Calculated properties

Compound	Space group	Case	measured	Theory	Conduction band minimum below the vacuum level [eV]
zinc-blende ZnS	F-43m	(110) surface, 7.6 Å film	electron affinity 3.8 eV ((110) face, photoemission ionisation energy minus band gap)	rev-vdW-DF2	3.87